| compound | symmetry | system | method | remark | result | lab value |
|---|---|---|---|---|---|---|
| Cr₂NiO₆Sc | No. 146 | -3.6% [112̄0] uniaxial strain | r2SCAN meta-GGA | - | near-Fermi-level density of states (DOS, window half-width ≈ 0.2 eV) 0.396 states/eV per atom; DOS spin polarization near EF 99.99 %; largest atomic spin magnetic moment 2.630 μ_B; ΔE vs. the undeformed cell 8.960 meV per atom; stress along the uniaxial loading direction (positive for tension) -8.047 GPa | - |
| CoSn | No. 12 | - | AM05 | - | near-Fermi-level density of states (DOS, window half-width ≈ 0.2 eV) 0.796 states/eV per atom | - |
| hydrogen bromide | No. 225 | pressure: 1.5 GPa | DFT-LDA | - | near-Fermi-level density of states (DOS, window half-width ≈ 0.2 eV) 0.407 states/eV per atom; mean Fermi velocity ⟨vF⟩ 3.974 10⁵ m/s | - |
| AlCo₂Cu₄ | No. 12 | - | DFT (PBEsol) | - | near-Fermi-level density of states (DOS, window half-width ≈ 0.2 eV) 0.808 states/eV per atom; DOS spin polarization near EF -37.41 %; largest atomic spin magnetic moment 0.875 μ_B | - |
| CInY₂ | No. 194 | - | MS0 | - | near-Fermi-level density of states (DOS, window half-width ≈ 0.2 eV) 0.708 states/eV per atom | - |
| AsW | No. 194 | - | AM05 | - | near-Fermi-level density of states (DOS, window half-width ≈ 0.2 eV) 0.704 states/eV per atom | - |
| V5RuGe2 | P-4m2 | -2.4% uniaxial strain along [100] | r2SCAN meta-GGA | - | near-Fermi-level density of states (DOS, window half-width ≈ 0.2 eV) 0.517 states/eV per atom; ΔE vs. the undeformed cell 8.351 meV per atom; stress along the uniaxial loading direction (positive for tension) -8.608 GPa | - |
| Al₂In₃N₄Sb | No. 160 | - | r2SCAN meta-GGA | - | near-Fermi-level density of states (DOS, window half-width ≈ 0.2 eV) 0.109 states/eV per atom | - |
| L12 FeNi₃ | - | (111) biaxial strain, ε = +3% | HSE06 hybrid DFT | - | near-Fermi-level density of states (DOS, window half-width ≈ 0.2 eV) 0.161 states/eV per atom; DOS spin polarization near EF 64.01 %; largest atomic spin magnetic moment 3.583 μ_B; ΔE vs. the undeformed cell 24.48 meV per atom; average of the two in-plane principal stresses (tension taken as positive) 10.75 GPa | unstrained FeNi3 (Pm-3m): ordered moment 2.75 μB (for Fe, neutron diffraction) |
| YLuIn2Al4 | P4/mmm | - | OFR2 | - | near-Fermi-level density of states (DOS, window half-width ≈ 0.2 eV) 0.376 states/eV per atom | - |
| Nb4B2GeSe | P-6m2 | - | optB86b-vdW | - | near-Fermi-level density of states (DOS, window half-width ≈ 0.2 eV) 0.373 states/eV per atom | - |
| FeGeMnRh | No. 216 | (111) biaxial strain, ε = -1.6% | DFT (PBEsol) | - | near-Fermi-level density of states (DOS, window half-width ≈ 0.2 eV) 0.622 states/eV per atom; mean Fermi velocity ⟨vF⟩ 1.801 10⁵ m/s; DOS spin polarization near EF 90.05 %; largest atomic spin magnetic moment 2.951 μ_B; spin-orbit-induced magnetic anisotropy energy (positive for an easy axis) -0.020 meV per atom; uniaxial magnetocrystalline anisotropy constant Ku (positive for easy axis) -0.262 MJ/m³ | - |
| PdPt₂Si₄ | No. 166 | (0001) biaxial strain, ε = -0.8% | DFT (PBEsol) | - | near-Fermi-level density of states (DOS, window half-width ≈ 0.2 eV) 0.334 states/eV per atom; ΔE vs. the undeformed cell 2.021 meV per atom; average of the two in-plane principal stresses (tension taken as positive) -2.574 GPa | - |
| rock-salt NbC | Fm-3m | -1.6% biaxial strain in the (110) plane | DFT (PBEsol) | - | near-Fermi-level density of states (DOS, window half-width ≈ 0.2 eV) 0.352 states/eV per atom; mean Fermi velocity ⟨vF⟩ 8.246 10⁵ m/s; ΔE vs. the undeformed cell 11.77 meV per atom; average of the two in-plane principal stresses (tension taken as positive) -11.15 GPa | - |
| In₅S₄Si | No. 87 | - | HISS | doubtful: this method may have relaxed the cell to another structure than the given one | near-Fermi-level density of states (DOS, window half-width ≈ 0.2 eV) 0.155 states/eV per atom | - |
| Au₄Bi₄Cu | No. 121 | pressure: 6 GPa | vdW-DF3-opt1 | - | near-Fermi-level density of states (DOS, window half-width ≈ 0.2 eV) 0.446 states/eV per atom | - |
| Fe3Pd3Mn2 | Pmmm | +1.6% biaxial strain in the (001) plane | r2SCAN meta-GGA | not the ground state | near-Fermi-level density of states (DOS, window half-width ≈ 0.2 eV) 0.587 states/eV per atom; DOS spin polarization near EF -57.34 %; largest atomic spin magnetic moment 3.984 μ_B; average of the two in-plane principal stresses (tension taken as positive) 3.040 GPa | - |
| NbWSe4 | Cm | - | DFT-LDA | - | near-Fermi-level density of states (DOS, window half-width ≈ 0.2 eV) 0.505 states/eV per atom | - |
| CoLa₆Sn₂ | No. 189 | (0001) biaxial strain, ε = -1.5% | HSE06 hybrid DFT | - | near-Fermi-level density of states (DOS, window half-width ≈ 0.2 eV) 0.981 states/eV per atom; ΔE vs. the undeformed cell 2.825 meV per atom; average of the two in-plane principal stresses (tension taken as positive) -1.142 GPa | - |
| Fe5Sn | P4/mmm | - | r2SCAN+rVV10 | - | near-Fermi-level density of states (DOS, window half-width ≈ 0.2 eV) 0.585 states/eV per atom; DOS spin polarization near EF -44.22 %; largest atomic spin magnetic moment 2.934 μ_B | - |
| Ba2Au4Zn3Ga | P-4m2 | +4.5% biaxial strain in the (001) plane, other dimensions held | r2SCAN meta-GGA | - | near-Fermi-level density of states (DOS, window half-width ≈ 0.2 eV) 0.397 states/eV per atom; average of the two in-plane principal stresses (tension taken as positive) 4.914 GPa | - |
| CrPd₃Pt₄ | No. 139 | - | DFT-LDA | - | near-Fermi-level density of states (DOS, window half-width ≈ 0.2 eV) 1.437 states/eV per atom; DOS spin polarization near EF 28.75 %; largest atomic spin magnetic moment 2.240 μ_B | - |
| L12 Co₃V | - | (111) biaxial strain, ε∥ = +3%, ε⊥ = 0 | SOGGA | - | near-Fermi-level density of states (DOS, window half-width ≈ 0.2 eV) 0.977 states/eV per atom; mean Fermi velocity ⟨vF⟩ 2.518 10⁵ m/s; ΔE vs. the undeformed cell 37.79 meV per atom; average of the two in-plane principal stresses (tension taken as positive) 18.09 GPa | - |
| B2 TiPd | Pm-3m | at 7.5 GPa | r2SCAN meta-GGA | - | near-Fermi-level density of states (DOS, window half-width ≈ 0.2 eV) 1.415 states/eV per atom; mean Fermi velocity ⟨vF⟩ 3.822 10⁵ m/s | - |